First-principles data

## Ge3SiO8 [P2], +0.5% biaxial strain in the (001) plane
PET-OMat-S (machine-learned potential) results
atomic volume: 9.2 Å3/atom

## Sr2BiTaO6 [Amm2], +2% biaxial strain in the (010) plane
PBEsol results
atomic volume: 16.8 Å3/atom

## CaFeIn4 [Cmcm]
PBE results
atomic volume: 23.9 Å3/atom

## HgPbSe2 [P4mm], at 2 GPa
rVV10 results
atomic volume: 27.3 Å3/atom

## alpha-tantalum
optB88-vdW results
atomic volume: 18.2 Å3/atom
experiment: volume = 18.06 Å³/atom (diffraction)

## CuPt-ordered AlAs2Ga, +1.5% uniaxial strain along [1-100]
PET-OMat-S (machine-learned potential) results
atomic volume: 23.9 Å3/atom

## C2Cr2NbTi [P4mm]
SevenNet-0 (machine-learned potential) results
atomic volume: 11.0 Å3/atom

## CNNbTa [Pm]
PBE results
atomic volume: 13.7 Å3/atom

## Al5PAs4 [I-4], -1.5% biaxial strain in the (001) plane
PET-OMat-S+D3(BJ) (machine-learned potential) results
atomic volume: 21.9 Å3/atom

## Tl3SbS3 [R3m]
PBE results
atomic volume: 30.3 Å3/atom

## Tb2Fe2In [C2/c]
PBE results
atomic volume: 20.8 Å3/atom

## AgBiO2 [Pmc21], +2% biaxial strain in the (001) plane
PBE results
atomic volume: 16.9 Å3/atom